| compound | symmetry | lab value | functional | remark | computed band gap Eg [eV] |
|---|---|---|---|---|---|
| Cs2Nd2(SeO3)(TeO3)I4 | Pm | - | HSE06 | 4f levels left out | 4.14 |
| MoSeTe | R3m, no. 160 | - | HSE06 | - | 1.17 |
| Be2MnTe3 | Imm2 | - | HSE06 | - | 2.47 |
| Bi2F2O4Zr | I4/mmm, no. 139 | - | HSE06 | - | 3.99 |
| Co4CuNb3Sn5Zr2 | I-4m2, no. 119 | - | HSE06 | - | 0.71 |
| BaLa3SbSi3O13 | P21 | - | r2SCAN | - | 4.40 |
| ordered CdIn0.5Al0.5SbTe | C2, no. 5 | - | r2SCAN+rVV10 | - | 0.98 |
| La2O4Zn | Pnma, no. 62 | - | HSE06 | - | 4.36 |
| AlAs4CuSi2 | P-42c, no. 112 | - | HSE06 | - | 0.78 |
| monoclinic neodymium dititanate | P21, no. 4 | - | HSE06 | 4f levels left out | 4.55 |
| Cs3IS4SiSr | C2/c, no. 15 | - | HSE06 | - | 4.14 |
| AlAuCuInTe4 | I-4, no. 82 | - | HSE06 | - | 0.77 |
| B9C12Cu4I5LiN9 | P1, no. 1 | - | HSE06 | - | 0.93 |
| Ti4VB2S2 | Cmce | - | PBEsol | - | 0.00 |
| AgCs2NbSe4 | Fddd, no. 70 | - | HSE06 | - | 2.67 |
| O7PSm3 | C2/m, no. 12 | - | HSE06 | 4f levels left out | 5.77 |
| InPSe2Zn2 | Imm2, no. 44 | - | DD-r2SCANH with spin-orbit coupling | - | 2.18 |
| CaDyN2NbO4Ti | Pc, no. 7 | - | HSE06 | 4f levels left out | 2.68 |
| Cu2Ge2Te3 | R-3m, no. 166 | - | HSE06 | - | 0.91 |
| Be2S3Zn | Fdd2, no. 43 | - | HSE06 | - | 4.10 |
| Ba2O2S2Sn | I4/mmm, no. 139 | - | r2SCAN+rVV10 | - | 1.25 |
| Li4Ta3NbO12 | R3 | LiNb0.25Ta0.75O3 (alloy, R3c): band gap = 4.18 eV (diffuse reflectance) | DD-r2SCANH with spin-orbit coupling | - | 5.87 |
| HgZnTe2 | I-42d | - | HSE06 | - | 0.97 |
| BiGeTe4 | P-3m1, no. 164 | - | HSE06 | - | 0.91 |
| zinc blende cadmium selenide | F-43m, no. 216 | band gap = 1.7 eV (zincblende, 300 K) | HSE06 | - | 1.52 |
| Rb6PdGe2S8 | P-1 | - | HSE06 | - | 3.00 |
| MgO12W6 | R-3, no. 148 | - | r2SCANh | - | 2.17 |
| BiIrRuSe2Te | Pc, no. 7 | - | HSE06 | - | 0.79 |
| ordered LiZnGaAs0.5P1.5 | P-4m2, no. 115 | - | HSE06 | - | 1.55 |
| AlBiTe2Zn2 | P3m1, no. 156 | - | HSE06 | - | 1.21 |
| cubic aluminum phosphide | - | band gap = 2.45 eV (300 K, indirect absorption edge) | HSE06+D3 | - | 2.22 |
| Cl24Ge4PdRb6 | C2/m, no. 12 | - | r2SCAN+rVV10 | - | 1.71 |